Calculated properties

tetragonal Cs2AgF4
functional: PET-MAD-S 1.6 (machine-learned potential)
energy of formation: -2.32 eV per atom

demicheleite-(I) (BiSI) in No. 62
functional: DFT-r2SCAN
energy of formation: -0.56 eV per atom
measured: formation enthalpy = -120 kJ/mol (at 298 K, by electromotive force measurements)

SnGe3O8 in No. 12
functional: DFT-PBEsol
remark: doubtful: it includes the strain energy of another functional's geometry
energy of formation: -1.73 eV per atom

MoN in No. 194
functional: DFT-PBE
remark: doubtful: it includes the strain energy of another functional's geometry
energy of formation: -0.44 eV per atom
measured: MoN (phase not stated): formation enthalpy = -70 kJ/mol

TaWN2 in No. 31
functional: DFT-PBE
remark: doubtful: it includes the strain energy of another functional's geometry
energy of formation: -0.39 eV per atom

HfTiN2 in P-3m1
functional: PET-OMat-S (machine-learned potential)
energy of formation: -1.48 eV per atom

InAl3As3Sb in Cm
functional: MACE-MPA-0 (machine-learned potential)
energy of formation: -0.33 eV per atom

YInCl2 in No. 160, 2D sheet, 1L
functional: PBE+D3(BJ)
energy of formation: -1.14 eV per atom

ThCr2Si2-type BaZn2P2
functional: PET-OMat-S (machine-learned potential)
energy of formation: -0.67 eV per atom

InSbSTe2 in No. 160, 2D sheet, 1L
functional: MS2
remark: doubtful: it includes the strain energy of another functional's geometry
energy of formation: -0.19 eV per atom

ZrSn2GeO8 in No. 6
functional: rSCAN
remark: doubtful: it includes the strain energy of another functional's geometry
energy of formation: -2.35 eV per atom

Al2PO5 in No. 2
functional: DFT-PBEsol
energy of formation: -2.59 eV per atom

TiNbSi4 in F222
functional: DFT-PBE
energy of formation: -0.56 eV per atom

In2ScGaO6 in No. 146
functional: PW91
energy of formation: -2.12 eV per atom

Be3La2As2P2 in Amm2
functional: PET-MAD-S 1.6 (machine-learned potential)
energy of formation: -0.78 eV per atom

MgZnO2 in No. 65
functional: DFT-r2SCAN
remark: doubtful: it includes the strain energy of another functional's geometry
energy of formation: -2.21 eV per atom